Computed values

Q: What does rigid-ion Morse (force field) give for MgZnGeO4 (I2_12_12_1)?
A: The modulus of rigidity (Hill average) is 35.28 GPa, the Hill-averaged Young's modulus is 96.07 GPa, the ν_VRH is 0.361, the longitudinal acoustic velocity (polycrystalline average) is 6.075 km/s, the speed of sound (shear waves, polycrystal) is 2.831 km/s and the θD^el is 412.3 K.

Q: What does PET-MAD-S 1.6 (machine-learned potential) give for Ga4N3F3 (C2)?
A: The modulus of rigidity (Hill average) is 68.26 GPa, the Hill-averaged Young's modulus is 177.7 GPa, the ν_VRH is 0.301, the longitudinal acoustic velocity (polycrystalline average) is 6.411 km/s, the speed of sound (shear waves, polycrystal) is 3.418 km/s and the θD^el is 515.3 K.

Task: estimate the MACE-MPA-0 (machine-learned potential) result for GeSi7C7Sn (P3m1).
Answer: modulus of rigidity (Hill average) 85.98 GPa, Hill-averaged Young's modulus 218.9 GPa, C11 305.6 GPa, C12 92.13 GPa, C13 97.06 GPa and C33 263.3 GPa

Task: estimate the PET-OMat-S (machine-learned potential) result for SnSi5 (P3m1).
Answer: modulus of rigidity (Hill average) 47.51 GPa, Hill-averaged Young's modulus 117.3 GPa, C11 142.2 GPa, C12 40.72 GPa, C13 35.00 GPa and C33 156.8 GPa

Task: estimate the GFN1-xTB (tight binding) result for ordered AlP0.75As0.25 (Cm).
Answer: modulus of rigidity (Hill average) 35.84 GPa and Hill-averaged Young's modulus 91.76 GPa

Q: What does GFN1-xTB (tight binding) give for ZrSe2 (I41/amd)?
A: The modulus of rigidity (Hill average) is 25.93 GPa, the Hill-averaged Young's modulus is 65.60 GPa, the relative energy E_rel (reference: P21/c structure) is 4.80 meV atom⁻¹, the ν_VRH is 0.265 and the longitudinal acoustic velocity (polycrystalline average) is 3.905 km/s.

Q: What does MACE-MPA-0 (machine-learned potential) give for WVO4 (Cmmm) (remark: doubtful: it relaxed to a cell whose proportions differ from the given one's by over 8%)?
A: The modulus of rigidity (Hill average) is 75.19 GPa, the Hill-averaged Young's modulus is 198.8 GPa, the ν_VRH is 0.322, the longitudinal acoustic velocity (polycrystalline average) is 6.324 km/s, the speed of sound (shear waves, polycrystal) is 3.241 km/s and the θD^el is 478.1 K.

Q: What does SevenNet-0 (machine-learned potential) give for ordered Sn0.5Si0.5O2 (P2_1)?
A: The modulus of rigidity (Hill average) is 15.21 GPa and the Hill-averaged Young's modulus is 31.81 GPa.

Q: What does PET-OMAD-S (machine-learned potential) give for NiCu3 (Pm-3m)?
A: The modulus of rigidity (Hill average) is 57.50 GPa, the Hill-averaged Young's modulus is 154.6 GPa, the C11 is 202.2 GPa, the C12 is 147.1 GPa, the C44 is 93.57 GPa and the ν_VRH is 0.344.

Task: estimate the SevenNet-l3i5 (machine-learned potential) result for BaSrTiNbO6 (F-43m).
Answer: modulus of rigidity (Hill average) 80.24 GPa, Hill-averaged Young's modulus 205.9 GPa, ν_VRH 0.283, longitudinal acoustic velocity (polycrystalline average) 6.797 km/s, speed of sound (shear waves, polycrystal) 3.740 km/s and θD^el 523.0 K

Q: What does PET-MAD-S 1.6 (machine-learned potential) give for Ta2Nb3VN6 (P3m1)?
A: The modulus of rigidity (Hill average) is 218.1 GPa, the Hill-averaged Young's modulus is 523.3 GPa, the C11 is 553.4 GPa, the C12 is 158.8 GPa, the C13 is 117.5 GPa and the C33 is 731.8 GPa.

Q: What does rigid-ion Morse (force field) give for GeTi2O6 (C2) (remark: doubtful)?
A: The modulus of rigidity (Hill average) is 18.61 GPa, the Hill-averaged Young's modulus is 52.44 GPa, the ν_VRH is 0.409, the longitudinal acoustic velocity (polycrystalline average) is 6.765 km/s, the speed of sound (shear waves, polycrystal) is 2.655 km/s and the θD^el is 338.9 K.

Task: estimate the DFT (PBE) result for In2Ga3AlSb6 (P3m1) (remark: doubtful).
Answer: modulus of rigidity (Hill average) 20.34 GPa, Hill-averaged Young's modulus 52.55 GPa, C11 68.74 GPa, C12 35.33 GPa, C13 21.12 GPa and C33 85.80 GPa

Task: estimate the MACE-MPA-0 (machine-learned potential) result for HfZr4S10 (R-3m).
Answer: modulus of rigidity (Hill average) 58.76 GPa, Hill-averaged Young's modulus 143.5 GPa, C11 272.4 GPa, C12 49.98 GPa, C13 8.90 GPa and C33 141.9 GPa

Task: estimate the MACE-MPA-0 (machine-learned potential) result for RuNiSi2 (Pmn21).
Answer: modulus of rigidity (Hill average) 98.24 GPa, Hill-averaged Young's modulus 251.5 GPa, ν_VRH 0.280, longitudinal acoustic velocity (polycrystalline average) 6.844 km/s, speed of sound (shear waves, polycrystal) 3.784 km/s and θD^el 532.9 K

As measured, Sn (Fd-3m) has a C11 of 69 GPa (cubic, single crystal), a C12 of 29 GPa (diamond) and a C44 of 36.2 GPa (inelastic neutron scattering). As measured, Sn (I41/amd) has a shear modulus of 20.8 GPa, a Young's modulus of 44.3 GPa (298 K, commercially pure) and a Poisson's ratio of 0.36.
Q: What does MACE-MPA-0 (machine-learned potential) give for α-Sn (Fd-3m)?
A: The modulus of rigidity (Hill average) is 10.71 GPa, the Hill-averaged Young's modulus is 29.25 GPa, the C11 is 48.08 GPa, the C12 is 30.23 GPa, the C44 is 12.10 GPa and the ν_VRH is 0.365.

Q: What does DFT (PBE) give for ordered SrHf0.5Ti0.5O3 (Amm2)?
A: The modulus of rigidity (Hill average) is 70.84 GPa, the Hill-averaged Young's modulus is 179.7 GPa, the ν_VRH is 0.268, the longitudinal acoustic velocity (polycrystalline average) is 6.043 km/s and the speed of sound (shear waves, polycrystal) is 3.402 km/s.

Q: What does PET-MAD-S 1.6 (machine-learned potential) give for KLuF4 (R-3m)?
A: The modulus of rigidity (Hill average) is 30.75 GPa, the Hill-averaged Young's modulus is 78.68 GPa, the C11 is 111.3 GPa, the C12 is 53.52 GPa, the C13 is 32.54 GPa and the C33 is 85.74 GPa.

Q: What does EAM (force field) give for Fe2Co3Cu3 (P-4m2)?
A: The modulus of rigidity (Hill average) is 49.84 GPa, the Hill-averaged Young's modulus is 132.4 GPa, the C11 is 156.6 GPa, the C12 is 113.1 GPa, the C13 is 115.7 GPa and the C33 is 154.4 GPa.

Task: estimate the PET-MAD-S 1.6 (machine-learned potential) result for ordered Ga1.5Al0.5NP (Cmm2).
Answer: modulus of rigidity (Hill average) 68.32 GPa and Hill-averaged Young's modulus 171.9 GPa

Q: What does PET-OMAD-S+D3(BJ) (machine-learned potential) give for SnPtS4 (P-3m1) (remark: doubtful: it relaxed to a cell whose proportions differ from the given one's by over 8%)?
A: The modulus of rigidity (Hill average) is 32.36 GPa, the Hill-averaged Young's modulus is 82.41 GPa, the C11 is 171.7 GPa, the C12 is 62.18 GPa, the C13 is 42.99 GPa and the C33 is 45.11 GPa.

Task: estimate the PET-OMAD-S (machine-learned potential) result for PtAu (P-6m2).
Answer: modulus of rigidity (Hill average) 46.73 GPa, Hill-averaged Young's modulus 131.3 GPa, energy per atom referenced to the CuPt-type structure 18.31 meV atom⁻¹, ν_VRH 0.405, longitudinal acoustic velocity (polycrystalline average) 3.783 km/s and speed of sound (shear waves, polycrystal) 1.515 km/s

Q: What does rev-vdW-DF2 give for HfSnS4 (P-3m1)?
A: The modulus of rigidity (Hill average) is 25.56 GPa, the Hill-averaged Young's modulus is 63.24 GPa, the C11 is 136.0 GPa, the C12 is 30.45 GPa and the C13 is 13.45 GPa.

In the lab, AlAs (F-43m) shows a shear modulus of 42.4 GPa and a Young's modulus of 116 GPa.
Task: estimate the PET-MAD-S 1.6 (machine-learned potential) result for wurtzite AlAs (P63mc).
Answer: modulus of rigidity (Hill average) 39.75 GPa, Hill-averaged Young's modulus 100.1 GPa and relative energy E_rel (reference: P63/mmc structure) -314.3 meV atom⁻¹